Simulation summary

V2NiGaN (space group P4/mmm) / PET-OMat-S (machine-learned potential) / VRH shear modulus G 65.99 GPa / polycrystalline Young's modulus (Hill) 177.3 GPa / elastic stiffness constant C11 384.3 GPa / elastic stiffness constant C12 107.1 GPa / elastic stiffness constant C13 118.3 GPa / elastic stiffness constant C33 266.5 GPa
zirconium diiodide (ZrI2), ultrathin sheet / GGA-PBEsol / ionisation energy 4.12 eV
Ni2Cu3 (space group C2/m, monoclinic), -4.5% biaxial strain in the (001) plane / DFT-LDA / volume 10.1 Å³ per atom
Mg2Al5 (space group I4/mmm, tetragonal), -1.2% uniaxial strain along [110] / GGA-PBEsol / a 2.916 Å / c lattice constant 29.02 Å / density 2.470 g/cm³ / avg. NN distance r_NN 2.861 Å / minimum distance from Mg to its nearest neighbors 2.916 Å / maximum first-shell bond length around magnesium 3.019 Å
Cs2GdAu7 (space group Cmcm) / PBE+U / a 4.788 Å / cell length b 11.47 Å / c lattice constant 20.73 Å
t-tellurium, +2% biaxial strain in the (0001) plane, other dimensions held / HSE / calculated E_g 0.73 eV [lab value: unstrained Te (hexagonal, P3121): band gap 0.34 eV]
SnSi3CGe3 (space group Cm, monoclinic), -1.2% uniaxial strain along [001] / GFN1-xTB (tight binding) / volume 20.4 Å³ per atom
ordered Ga0.5Al1.5O3 (space group R3, rhombohedral) / GGA-PBE / ΔE_f -2.71 eV atom⁻¹
In2Al3BN6 (space group Cm, monoclinic) / PBE0 / calculated E_g 3.47 eV
YbPbTe2 (space group R-3m, rhombohedral) / SevenNet-0 (machine-learned potential) / elastic stiffness constant C44 25.66 GPa
HfTi2MoO8 (space group Imm2) / r²SCAN / ΔE_f -3.13 eV atom⁻¹
tantalum(IV) sulfide (TaS2) (space group R-3m, rhombohedral), -1% biaxial strain in the (0001) plane / PBE+D3(BJ) / volume 18.5 Å³ per atom [lab value: unstrained TaS2 (Fmm2): volume 35.06 Å³/atom (diffraction)]
PdTaNbSe6, ultrathin sheet, on the lattice of PdTaNbS6 / GGA-PBEsol (remark: doubtful) / electronic DOS in a window of about ±0.2 eV centered on the Fermi energy 0.180 states/eV per atom
Ru3Pt2Ni3 (space group P4mm, tetragonal) / rev-vdW-DF2 / volume 13.0 Å³ per atom
NaBr2F (space group P4/mmm, tetragonal) / PW91 (remark: doubtful: the gap is so narrow that the bands may be inverted) / average electron effective mass 0.32 m_e
CuPt-ordered In0.5Ga0.5Sb (space group R3m, rhombohedral), -2.25% biaxial strain in the (0001) plane, other dimensions held / mBJ (remark: doubtful: the gap is so narrow that the bands may be crossed or inverted) / calculated lowest direct bandgap 0.110 eV [lab value: unstrained In0.5Ga0.5Sb (alloy, F-43m): band gap 0.43 eV]
SnCdSe2 (space group R3m, rhombohedral) / PET-OMAD-S (machine-learned potential) / bulk modulus 40 GPa
TaNbO5 (space group P2/m, monoclinic) / r²SCAN / calculated E_g 2.48 eV
E-phase TiNiSi / AM05 / electronic DOS in a window of about ±0.4 eV centered on the Fermi energy 0.525 states/eV per atom
BaHfInSi2 (space group Cmmm) / GGA-PBE / maximum first-shell bond length around silicon 2.831 Å
AlB3Sb4 (space group Imm2, orthorhombic) / vdW-DF-cx / electronic DOS in a window of about ±0.2 eV centered on the Fermi energy 0.261 states/eV per atom
ordered Ta0.75Nb0.25C (space group C2/m, monoclinic), +1% uniaxial strain along [001] / PW91 / electronic DOS in a window of about ±0.2 eV centered on the Fermi energy 0.341 states/eV per atom
CaZnO2 (space group P3m1) / r²SCAN+rVV10 (remark: without LO-TO splitting) / ω_max(Γ) 533 cm-1
PbSi4C5 (space group R3m, rhombohedral) / GFN1-xTB (tight binding) / volume 12.3 Å³ per atom